Calculated properties

Task: estimate the MACE-MPA-0 (machine-learned potential) result for InAlBN₃ (P3m1, #156) (remark: without LO-TO splitting).
Answer: top optical phonon 1082 cm⁻¹

Task: estimate the PET-MAD-S 1.6 (machine-learned potential) result for Ge₃Si (R-3m, #166) (+1.5% (0001) biaxial strain, out-of-plane dimension fixed) (remark: without LO-TO splitting).
Answer: top optical phonon 455 cm⁻¹

Task: estimate the rigid-ion Morse (force field) result for Mg₃Al₂O₆ (R3m, #160) (remark: without LO-TO splitting).
Answer: top optical phonon 819 cm⁻¹

Experiment gives unstrained Si (diamond cubic, Fd-3m) a highest zone-centre phonon of 520 cm⁻¹ (single crystal, micro-Raman).
Q: What does SCC-DFTB (tight binding) give for R8 Si (R-3, #148) (-1% strain applied along the [0001] axis) (remark: without LO-TO splitting)?
A: The top optical phonon is 485 cm⁻¹.

Task: estimate the PBE result for ferroselite (FeSe₂) ((010)-plane biaxial strain: +1%) (remark: without LO-TO splitting).
Answer: top optical phonon 298 cm⁻¹

Q: What does MACE-MPA-0 (machine-learned potential) give for Al₄P₂AsSb (Cm, #8) (remark: without LO-TO splitting)?
A: The top optical phonon is 402 cm⁻¹.

Q: What does SevenNet-0 (machine-learned potential) give for AlNO₄ (P3₁21, #152) (remark: without LO-TO splitting)?
A: The top optical phonon is 990 cm⁻¹.

Q: What does PBE give for LaSbO3 (P21/m) (on the lattice of LaAsO3) (remark: without LO-TO splitting)?
A: The top optical phonon is 682 cm⁻¹.

Task: estimate the PBEsol result for ScNbSi2 (Pmn21) (+2.4% biaxial strain in the (010) plane) (remark: without LO-TO splitting).
Answer: top optical phonon 406 cm⁻¹

Task: estimate the PBEsol result for LaAl₂GaO₆ (R3, #146) (at the lattice parameters of InAl₂GaO₆) (remark: without LO-TO splitting).
Answer: top optical phonon 791 cm⁻¹

In the lab, SiO2 (P42/mnm) at ambient pressure shows a highest zone-centre phonon of 966.2 cm⁻¹ (Raman).
Task: estimate the PBEsol result for stishovite (SiO₂) (pressure: 4 GPa) (remark: without LO-TO splitting).
Answer: top optical phonon 943 cm⁻¹

Q: What does PET-OMat-S+D3(BJ) (machine-learned potential) give for HgF₂ (P4₂/mnm, #136) (remark: without LO-TO splitting)?
A: The top optical phonon is 450 cm⁻¹.